Calculated properties

PBEsol predicts that Mn2Pd5Pt (#123) has a near-Fermi-level density of states (DOS, window half-width ≈ 0.2 eV) of 1.013 states/eV per atom, a spin polarization around the Fermi energy of 1.81 % and a largest local magnetic moment (spin contribution) of 3.826 μ_B.
PBE predicts that TiNbSi4 (F222) (+1.5% biaxial strain in the (100) plane) has a calculated Eg of 0.00 eV.
PBEsol gives C5Ge3Si7Zr (#6) a near-Fermi-level density of states (DOS, window half-width ≈ 0.4 eV) of 0.134 states/eV per atom.
EAM (force field) predicts that Mo6TaTi (#123) (remark: without LO-TO splitting) has an ω_max(Γ) of 293 1/cm.
PBEsol gives Mn2Te3 (R-3c) (-1.6% biaxial strain in the (0001) plane) a unit-cell parameter a of 6.552 Å, a mass density of 7.592 g/cm3, a maximum distance from Te to its first-shell neighbors of 2.620 Å and a strain perpendicular to the (0001) plane of 1.060 %.
LDA gives R8 Ge (R-3) a near-Fermi-level density of states (DOS, window half-width ≈ 0.2 eV) of 0.137 states/eV per atom.
PBEsol predicts that Ca3Ga (#225) has a heat of formation of -0.13 eV/atom.
r2SCAN+D3(BJ) gives Cu2HgSiTe4 (#5) (remark: doubtful: it includes the strain energy of another functional's geometry) an energy relative to the I-42m ordering of 19.27 meV/atom.
PBEsol predicts that TiN (Fm-3m) (on the lattice of ZrN) has a ⟨dNN⟩ of 2.276 Å and an average of the 6 shortest interatomic distances from the Ti site of 2.276 Å.
LDA predicts that Hg2O (#224) (pressurized to 2 GPa) (remark: doubtful) has a near-Fermi-level density of states (DOS, window half-width ≈ 0.2 eV) of 0.246 states/eV per atom.
PET-OMat-S (machine-learned potential) predicts that zinc blende AlP (remark: without LO-TO splitting) has an ω_max(Γ) of 427 1/cm. Experimentally, AlP (F-43m) has a zone-centre TO phonon of 439 cm⁻¹ (sphalerite, 298 K).
r2SCAN+rVV10 predicts that CaO3Ti (#99) (remark: doubtful: it relaxed to a cell whose proportions differ from the given one's by over 8%) has a calculated Eg of 2.57 eV. Experimentally, CaO3Ti (Pnma) has a band gap of 3.62 eV.
PET-OMat-S (machine-learned potential) gives Pb2Th (#129) an average volume per atom of 31.5 Å3/atom.
PBEsol gives Pt3SSe5 (#156) (biaxially strained by +3% in the (0001) plane, cell otherwise fixed) a near-Fermi-level density of states (DOS, window half-width ≈ 0.2 eV) of 0.231 states/eV per atom.
PW91 predicts that zinc blende GaP (-2% (110) biaxial strain) has an average volume per atom of 20.6 Å3/atom. When unstrained GaP (F-43m) is measured, the volume is 20.24 Å³/atom (diffraction).
PBE gives a sheet of SeTeTi (remark: without LO-TO splitting) an ω_max(Γ) of 298 1/cm.